1. rock-salt TiC (Fm3̄m, no. 225), -1% strain applied along the [110] axis: DFT-HSE06 calculated band-gap energy 0.00 eV
2. AgPbSeF (P4/nmm, no. 129): DFT-PBEsol (remark: doubtful: two programs disagree under PBEsol) CBM effective mass 0.71 m0
3. hexagonal SrNiO3 (P63/mmc), +2.4% biaxial strain in the (11-20) plane: DFT-r2SCAN (remark: doubtful) hole eff. mass (directional harmonic avg.) 3.901 m0
4. Co₂₁B₆Sn₂ (Fm3̄m, no. 225): DFT-PBEsol density of states N(E) averaged over approximately EF ± 0.4 eV 1.188 states/eV per atom, near-EF spin polarization -38.97 %, maximum site-projected spin moment 1.716 μB
5. CaIn2SrCl6 (R3): PET-OMAD-S (machine-learned potential) lowest Γ-point phonon frequency excluding acoustic modes (imaginary reported as negative) 46.96 cm^-1
6. FePd₂Ga (P4/mmm, no. 123): DFT (LDA) Poisson's ratio (Voigt–Reuss–Hill average) 0.357, longitudinal wave velocity of the polycrystalline aggregate 5.181 km/s, polycrystalline shear wave velocity 2.441 km/s, ΘD (elastic) 345.0 K
7. BaAg₂IrF₈ (P2/m, no. 10): optB88-vdW density of states N(E) averaged over approximately EF ± 0.4 eV 0.515 states/eV per atom, near-EF spin polarization -30.59 %, maximum site-projected spin moment 0.538 μB
8. CrMoC₂ (P6̄m2, no. 187): DFT-r2SCAN bulk modulus B0 355 GPa
9. RuNi₅ (Amm2, no. 38), +3.6% biaxial (010) strain at constant perpendicular cell length: DFT-r2SCAN calculated band-gap energy 0.00 eV
10. LaGaN₂ (P3₁21, no. 152), -3.6% strain applied along the [0001] axis: DFT-HSE06 (remark: doubtful: two programs disagree under PBEsol) CBM effective mass 1.04 m0
11. Cu₂ZnSiTe₄ (Aem2, no. 39): DFT-r2SCAN volume 26.8 Å^3/atom
12. TiWPt₂Al₄ (Pmm2, no. 25), -3% (001) biaxial strain: DFT-HSE06 density of states N(E) averaged over approximately EF ± 0.2 eV 0.288 states/eV per atom
13. TiW₂Al₅ (P4/mmm, no. 123), -0.5% strain applied along the [110] axis: DFT-HSE06 density of states N(E) averaged over approximately EF ± 0.2 eV 0.312 states/eV per atom
14. Sc₄Bi₃Se (Cmmm, no. 65), under 1.5 GPa: mBEEF calculated band-gap energy 0.00 eV
15. PtNi₃Cu₃Al (R3m, no. 160): DFT (LDA) (remark: doubtful: it includes the strain energy of another functional's geometry) E_f -0.16 eV/atom
16. B2 VRu (Pm-3m), at 16 GPa: HISS volume 12.4 Å^3/atom; vs observed: VRu (Pm-3m) at ambient pressure: volume = 13.50 Å³/atom (diffraction)
17. VOF₃ (Aem2, no. 39): rev-vdW-DF2 calculated minimum direct band gap 3.046 eV
18. SrIr2In9 (P6/mmm): DFT-PBEsol density of states N(E) averaged over approximately EF ± 0.4 eV 0.310 states/eV per atom
19. B8P6SbAs (Amm2): GFN1-xTB (tight binding) CBM effective mass 0.48 m0
20. CoNi₄Cu₃ (Cmmm, no. 65): DFT-r2SCAN density of states N(E) averaged over approximately EF ± 0.2 eV 0.732 states/eV per atom, near-EF spin polarization -63.34 %, maximum site-projected spin moment 2.138 μB
21. NbPdSi (Pnma, no. 62), +1% (001) biaxial strain: HSE12 calculated band-gap energy 0.00 eV
22. Ca₃W₂O₇ (I4/mmm, no. 139): DFT-PBEsol lowest Γ-point phonon frequency excluding acoustic modes (imaginary reported as negative) -73.88 cm^-1
23. B₅AlN₄P₂ (R3, no. 146), +1% biaxial (0001) strain at constant perpendicular cell length: GFN1-xTB (tight binding) calculated minimum direct band gap 1.406 eV
24. TaSi₃C₄ (Amm2, no. 38), under 6 GPa: M06-SX density of states N(E) averaged over approximately EF ± 0.2 eV 0.165 states/eV per atom